Simulation summary

BeSeTeZn in P3m1, trigonal; PBE0; calculated smallest direct gap 2.775 eV
FePd₄Pt₄ in C2/m, monoclinic; PET-OMat-S (machine-learned potential); shear modulus (Hill average) 61.20 GPa; Young's modulus (Hill average) 159.9 GPa; Poisson's ratio (Hill average) 0.307; longitudinal speed of sound in a polycrystal 3.772 km/s; transverse speed of sound in a polycrystal 1.992 km/s; elastic Debye temperature 268.3 K
Au₄MgPd₄ in I4/mmm, tetragonal; AM05; density of states within about 0.2 eV of the Fermi level 0.411 states/eV per atom
CuMoO₄-III, -1% (001) biaxial strain; AM05; net magnetic moment 0.00 μB/atom
Ag₂LiNbSe₄ in P-42m, tetragonal; PET-OMat-S (machine-learned potential); lowest optical phonon at the zone centre (negative if imaginary) 43.43 cm⁻¹
Ag₃La₂Sn₆ in I4mm, tetragonal; PET-OMat-S (machine-learned potential); formation energy -0.40 eV/atom
AlCl₆Cs₂Tl in Fm-3m, cubic, +1.5% (111) biaxial strain; TASK; hole mass (harmonic mean over directions) 1.586 m_e
Cr₆V₇ in R-3m, rhombohedral, +4.5% (0001) biaxial strain; MACE-MPA-0 (machine-learned potential); volume 13.4 Å³/atom
FeGaO4 in P21/c, on the lattice of RuGaO4; vdW-DF-cx; net magnetic moment 0.50 μB/atom
Co₃Cu₂Pt in Amm2, orthorhombic; PBEsol; density 11.87 g/cm³; mean distance to the nearest neighbour 2.453 Å; lattice constant a 3.603 Å; lattice constant b 3.598 Å; lattice constant c 10.77 Å; mean distance from the Pt site to its 12 nearest neighbours 2.584 Å
A15 Mo3Si in Pm-3n, +1.5% biaxial strain in the (001) plane; PBEsol; calculated band gap 0.00 eV; vs experimental value: unstrained Mo3Si (Pm-3n): band gap = 0 eV (a metal, no gap)
MgHg3S4 in P-43m; TASK; mean electron effective mass 0.18 m_e
NbPt₇ in Fm-3m, cubic; MACE-MPA-0 (machine-learned potential); volume 15.9 Å³/atom
BaCo₃Ni₂ in P6/mmm, hexagonal; HSE06 (remark: doubtful: the cell isn't fully relaxed); formation energy 0.09 eV/atom
Fe13Ge3 in Pm-3m, -3% uniaxial strain along [111]; PET-OMat-S (machine-learned potential); energy relative to the unstrained cell 9.865 meV/atom; uniaxial stress, positive in tension -9.612 GPa
S₃Ti in P2₁/m, monoclinic, applied [010]–[001] shear of +3%; r2SCAN+D3(BJ); mean electron effective mass 0.86 m_e
CoGaRuV in P4mm, tetragonal; PET-OMat-S (machine-learned potential); bulk modulus 195 GPa
Au₃Ca₂In₂Pd in P3m1, trigonal, +2% (0001) biaxial strain; rev-vdW-DF2; density of states within about 0.2 eV of the Fermi level 0.475 states/eV per atom
AlCo₂Cu₄ in R3m, rhombohedral; HSE06; calculated band gap 0.00 eV
CSi₃Sn₆ in I-4m2, tetragonal; r²SCAN; density 5.140 g/cm³; mean distance to the nearest neighbour 2.496 Å; lattice constant a 4.126 Å; lattice constant c 30.69 Å; mean distance from the Sn site to its 4 nearest neighbours 2.676 Å
C₆V₅ in Cmmm, orthorhombic; r²SCAN; volume 8.5 Å³/atom
AuNb₈ in I4/mmm, tetragonal; HSE12s; calculated band gap 0.00 eV
wurtzite CuH, -1.2% (0001) biaxial strain; PBEsol+D3; mean electron effective mass 0.44 m_e
Cu₃S₃TaTe in R3m, rhombohedral; HSE06; calculated band gap 2.52 eV
Ca2AgBiS4 in P2/m; optPBE-vdW; formation energy -1.31 eV/atom
AuFSeSr in P4/nmm, tetragonal; LDA; volume 18.5 Å³/atom
Fe₄GaHf₃ in R-3m, rhombohedral; rVV10; lowest optical phonon at the zone centre (negative if imaginary) 105.6 cm⁻¹
BiSbTe in Pnma, orthorhombic; r²SCAN; shear modulus (Hill average) 14.38 GPa; Young's modulus (Hill average) 35.09 GPa; Poisson's ratio (Hill average) 0.220; longitudinal speed of sound in a polycrystal 2.340 km/s; transverse speed of sound in a polycrystal 1.402 km/s
Ir₂PdSi₂ in P-3m1, trigonal; r²SCAN (remark: without LO-TO splitting); highest zone-center phonon frequency 361 cm-1
AlNaSe₂ in I-42d, tetragonal; optB86b-vdW; hole mass (harmonic mean over directions) 0.595 m_e
C₄CoLiO₄ in P-43m, cubic, pressurized to 2 GPa; DD-RSH-CAM; calculated band gap 7.48 eV
GaAlPAs in P3m1, -1.5% biaxial strain in the (0001) plane; MS2; mean electron effective mass 0.26 m_e